With LDA, we obtain for ZnScGaSe3Te in P1 a formation energy per atom of -0.76 eV atom⁻¹.
Calculations on wurtzite AlAs with GGA-PBEsol yield an elastic stiffness constant C44 of 31.00 GPa, a highest phonon frequency at q = 0 for the cell used in the calculation of 356.8 cm-1, a ν (Hill average) of 0.276, a longitudinal sound velocity v_l (polycrystalline) of 5.769 km/s, a transverse sound velocity v_t of the polycrystalline aggregate of 3.207 km/s and an elastic Debye temperature θ_D of 374.3 K. Experimentally, AlAs (F-43m) has a longitudinal speed of sound of 5.7 km/s (approximate, derived from GaAs/AlAs superlattice line frequencies with elastic model, along growth axis, Raman folded acoustic phonons). Experimentally, AlAs (sphalerite, F-43m) has a Debye temperature of 400 K. Experimentally, AlAs (zincblende, F-43m) has a Poisson's ratio of 0.3.
With PET-MAD-S 1.6 (machine-learned potential), we obtain for Fr2K3I2Br3 in C2/m a lowest zone-center optical phonon frequency (negative if imaginary) of 22.02 cm-1.
Calculations on InGaN2 in R-3m (under biaxial strain of +0.8% in the (10-10) plane) with r2SCANh yield a computed E_g^dir of 1.733 eV. Measurements on In0.5Ga0.5N (alloy, wurtzite, P63mc) find a band gap of 1.75 eV (film, 295 K, optical absorption).
With HSE, we obtain for Cu2HgSiSeTe3 in Cm a computed E_g^dir of 0.830 eV.
With GGA-PBEsol, we obtain for RbK2ScBr6 in R3 (remark: doubtful) an average electron effective mass of 3.97 m_0.
With HSE, we obtain for ZrNb2CN2 in Imm2 (remark: doubtful: it includes the strain energy of another functional's geometry) a formation energy per atom of -1.19 eV atom⁻¹.
Calculations on WAg5 in R32 with r²SCAN yield a D_calc of 11.88 g/cm³, an avg. NN distance r_NN of 2.836 Å, a unit-cell edge length a of 4.920 Å, a c-axis length of 14.47 Å and an average distance from the Ag site to its 12 nearest neighbors of 2.879 Å.
With PBEsol+SOC, we obtain for Sc4Zr2Al2ON in I4/mmm (lattice fixed to that of Sc4Zr2In2ON) a computed E_g of 0.00 eV.
With SOGGA, we obtain for Ta3NbAsP3 in Cm a formation energy per atom of -0.97 eV atom⁻¹.
Calculations on Mg3Zn2Te5 in I-4m2 (+0.75% uniaxial deformation along [001]) with r²SCAN yield a strain energy per atom of 0.179 meV per atom and a uniaxial normal stress (compression negative) of 0.243 GPa.
Calculations on P2Se in P21/m (under biaxial strain of -1.5% in the (001) plane) with r2SCAN+D3(BJ) yield an average volume per atom of 20.6 A^3/atom.
With r²SCAN, we obtain for In2Ga3BSb6 in Pmm2 a formation energy per atom of -0.03 eV atom⁻¹.
Calculations on InGaS2Te in Cc with HSE yield a computed E_g of 2.36 eV.
With GGA-PBEsol, we obtain for LiNiBr4 in I-4 (remark: not the ground state; without LO-TO splitting) a highest Γ-point phonon frequency of 308 cm-1.
Calculations on Al5PAs4 in I-4m2 with r2SCANh yield a computed E_g^dir of 2.416 eV.
With r²SCAN, we obtain for FeIr5 in Cmmm (+1.2% uniaxial deformation along [100]) a longest Fe bond length in the first coordination shell of 2.727 Å and a mean transverse normal strain of -0.362 %.
Calculations on InCoF6 in R-3 with HLE17 yield a net spin moment of 0.50 μ_B/atom.
With DD-r2SCANH, we obtain for NaBeP in P63/mmc a computed E_g of 2.49 eV.
Calculations on Cd2Hg2Se3S in C2 with HSE yield a hole eff. mass (directional harmonic avg.) of 0.168 m_0 and a mixing energy relative to CdHgSe2 and CdHgS2 in the I-42d structure of 2.915 meV per atom.
With r²SCAN, we obtain for Ga2AsSb in Cm (-3% uniaxial strain along [100]) a lowest zone-center optical phonon frequency (negative if imaginary) of 46.65 cm-1.
Calculations on Ta3NbRh4In2 in Amm2 (under biaxial strain of +0.8% in the (010) plane) with PET-OMAD-S (machine-learned potential) yield a lowest zone-center optical phonon frequency (negative if imaginary) of 86.38 cm-1.
With r²SCAN, we obtain for Ti3CoIr2Al6 in Cmmm (pressure: 20 GPa) (remark: without LO-TO splitting) a highest Γ-point phonon frequency of 435 cm-1.
With r2SCAN0, we obtain for LuBrI2 in P21/m (ε_biax = +1.5% in the (010) plane, all other strains zero) a computed E_g^dir of 4.511 eV.
With r²SCAN, we obtain for K5RbTe2F2 in I4/mmm an average electron effective mass of 0.29 m_0.
Calculations on BiSbTe2I2 in Pm with GLLB-SC yield an average electron effective mass of 0.35 m_0.
With HISS+SOC, we obtain for MgAu2Al in P63/mmc an average volume per atom of 17.7 A^3/atom.
With GGA-PBEsol, we obtain for Ba2AuInO4 in P4/mmm (remark: doubtful) a hole eff. mass (directional harmonic avg.) of 1.851 m_0.
With PBEsol+DMFT, we obtain for Ta4RhAu3 in I4/mmm a largest paramagnetic-state d-shell local moment at long times of 0.077 μB, a largest unscreened (instantaneous) d-shell local moment of 1.229 μB and a quasiparticle mass renormalisation of 1.016.
Calculations on Ru4RhAl5 in P4/m with GGA-PBEsol yield a compression modulus of 219 GPa.
Calculations on Mg2Sn3S3Se2 in R-3m (on the lattice of Mg2Pb3S3Se2) with M08-HX yield a computed E_g^dir of 2.577 eV.
With HSE, we obtain for MnCr2S4 in P-1 (remark: doubtful) a hole eff. mass (directional harmonic avg.) of 0.780 m_0 and a largest on-site spin moment of 4.497 μB. In experiments on MnCr2S4 (Fd-3m), the ordered moment is 4.7 μB (powder, for Mn, 4.2 K, neutron diffraction).